DFT results

We ran DFT-PBE on C substituting for N (next to 3 Al and 1 Ga) in InGaAl2N4 (Pm) (6.25% C) and found that its lattice constant a is 5.261 Å, its lattice constant b is 3.267 Å, its lattice constant c is 5.710 Å, its mean distance from the doped site to its 4 nearest neighbours is 2.032 Å and its change in volume per atom is 1.027 %.
We ran DFT-PBEsol on NbAl$_{12}$ intermetallic (Im-3) and found that its lattice constant a is 7.618 Å.
We ran DFT-PBE on PbCl2-type BaI$_{2}$ and found that its lattice constant a is 8.969 Å, its lattice constant b is 5.427 Å and its lattice constant c is 10.84 Å. As measured, BaI2 (Pnma) has a = 8.922, b = 5.304, c = 10.695 Å (quoted from Brackett et al., on the paper's own axes).
We ran r2SCAN+D3(BJ) on Al substituting for Sn (next to 3 S and 3 Se) in Sn2S3Se (P3m1) (12.5% Al) and found that its lattice constant a is 3.645 Å, its lattice constant c is 12.19 Å, its mean distance from the doped site to its 6 nearest neighbours is 2.524 Å and its change in volume per atom is -1.894 %.
We ran DFT-PBEsol on N on the O site (3-fold site) in HT-clinoenstatite MgSiO$_{3}$ (8.33% N) and found that its lattice constant a is 10.16 Å, its lattice constant b is 8.808 Å, its lattice constant c is 5.313 Å, its mean distance from the doped site to its nearest neighbour is 1.689 Å and its change in volume per atom is 1.358 %.
We ran DFT-PBE on Si on the As site in InGaPAs (I2$_{1}$2$_{1}$2$_{1}$) (1 in 8) and found that its lattice constant a is 5.836 Å, its lattice constant b is 5.829 Å, its lattice constant c is 11.69 Å, its mean distance from the doped site to its 4 nearest neighbours is 2.510 Å and its change in volume per atom is -0.245 %.
We ran DFT-PBE on TiP-type ZrAs (P63/mmc) and found that its lattice constant a is 3.833 Å and its lattice constant c is 12.96 Å. Experimentally, ZrAs (P63/mmc) has a = 3.8, c = 12.87 Å (hexagonal).
We ran PBE+D3(BJ) on Ag$_{2}$ClI (P4mm) and found that its lattice constant a is 4.693 Å, its lattice constant c is 4.565 Å, its density is 6.244 g/cm³, its mean distance to the nearest neighbour is 2.724 Å and its mean distance from Cl to its 4 nearest neighbours is 2.681 Å.